First-principles data

formula & symmetry & case & method & remark & result & experimental value \\
\hline
Ca3Ag3P2As & P-62m, no. 189 & - & DFT (PBEsol) & without LO-TO splitting & highest optical phonon frequency at Γ 270 cm^-1 & - \\
(10-10) wurtzite zinc oxide surface & - & t_film = 11.4 Å & vdW-DF-cx & - & electron affinity (EA) 5.1 eV & electron affinity = 4.6 eV ((10-10) face) \\
BaSrHf2O6 & I-42m & - & vdW-DF-C09 & - & calculated band-gap energy 3.8 eV & - \\
Ag8O3F & P-3m1 & - & SevenNet-l3i5 (machine-learned potential) & - & average volume per atom 15 Å³/atom & - \\
ZrNb3C2N2 & P3m1 & (11-20) surface, 7.7 Å film & DFT (PBEsol) & - & DOS near EF (about ±0.2 eV) 0.607 states/eV per atom & - \\
TiNbCo4 & F-43m, no. 216 & - & DFT (PBE) & - & DOS near EF (about ±0.4 eV) 1.389 states/eV per atom & - \\
Sr2Cu6P5 & I4/mmm & As substituting for P (site 3 of 3), 20% As & DFT (r2SCAN) & - & DOS near EF (about ±0.4 eV) 0.221 states/eV per atom & - \\
As2S3 & P-1 & sheet, 2 layers & PBE+D3(BJ) & - & E_vac − E_VBM 5.5 eV & - \\
wurtzite GaAs & P63mc & (10-10) surface, 10.4 Å film & DFT (PBE) & - & calculated band-gap energy 1.0 eV & bulk GaAs (phase not stated): band gap = 1.42 eV (298 K, direct, intrinsic) \\
ordered Si2.5Ge0.5N4 & Pm, no. 6 & neutral missing Si atom (site 2 of 5), 28-atom host supercell, chemical potentials taken from the elemental phases & DFT (PBEsol) & doubtful: the cell isn't fully relaxed & E_f 11.9 eV & - \\
Cs2SnI6 & Fm-3m & (111) surface, 13.9 Å film & PBE0@PBE & - & calculated smallest valence-to-conduction band gap at the same k-point 1.933 eV & - \\
(001) rock-salt germanium carbide surface & Fm-3m, no. 225 & t_film = 8.7 Å & DFT (PBEsol) & doubtful & DOS near EF (about ±0.2 eV) 0.421 states/eV per atom & - \\
Pb2SSe & R-3m & - & DFT (PBEsol) & - & lattice parameter a 4.238 angstrom; c-axis lattice parameter 20.76 angstrom; crystal density 8.105 g/cc; mean NN distance 2.978 angstrom; minimum atomic pair distance r_min 2.958 angstrom & - \\
B2 YRh & Pm-3m & Ir substituting for Rh, 12.5% Ir & DFT (PBEsol) & - & lattice parameter a 3.382 angstrom; average bond length at the dopant site (8 nearest neighbors) 2.922 angstrom; relative change in mean atomic volume -0.051 % & - \\
(100) LaFeSi surface & P4/nmm, no. 129 & t_film = 4.0 Å & DFT (PBEsol) & doubtful & DOS near EF (about ±0.2 eV) 1.374 states/eV per atom & - \\
Ta2O5 (tantalum pentoxide) & Cmmm, no. 65 & (010) slab, t_film = 12.9 Å & DFT (PBEsol) & doubtful: it includes the strain energy of another functional's geometry & surface energy 0.7 J/m² & - \\
NbMoS3Se & P3m1, no. 156 & As at the Se position, site fraction 1/4 & PBE+D3(BJ) & - & lattice parameter a 3.223 angstrom; c-axis lattice parameter 12.27 angstrom; average bond length at the dopant site (3 nearest neighbors) 2.706 angstrom; relative change in mean atomic volume -0.771 % & - \\
PTaC2 & - & Sb substituting for P (4-fold site) in a sheet, 1 in 8 & RPBE & - & DOS near EF (about ±0.4 eV) 0.281 states/eV per atom & - \\
K3P (potassium phosphide) & P63/mmc, no. 194 & (10-11) slab, t_film = 8.9 Å & DFT (PBE) & doubtful: the gap is so narrow that the bands may be crossed or inverted & calculated band-gap energy 0.0 eV & - \\
(010) InAl2AsSb2 surface & Cm, no. 8 & t_film = 4.4 Å & PBE+D4 & - & electron affinity (EA) 3.7 eV & - \\
PdP2 (palladium diphosphide) & C2/c, no. 15 & (001) slab, t_film = 12.4 Å & WC & doubtful: it includes the strain energy of another functional's geometry & surface energy 1.7 J/m² & - \\
SnPtS2Se2 & C2/m & - & PET-OMat-S+D3(BJ) (machine-learned potential) & - & lowest Γ-point phonon frequency excluding acoustic modes (imaginary reported as negative) 79.23 cm^-1 & - \\
V2MoWO8 & P1 & - & revPBE & - & DOS near EF (about ±0.4 eV) 0.461 states/eV per atom; DOS spin polarization near EF 42.36 %; maximum atom-resolved spin moment 1.662 μB & - \\
BaTi2Sb2S & P4/mmm, no. 123 & neutral missing Ba atom, 24 atoms per supercell & DFT (PBEsol) & - & DOS near EF (about ±0.4 eV) 0.923 states/eV per atom; net spin magnetisation per cell 0.070 μB; maximum atom-resolved spin moment 0.006 μB & - \\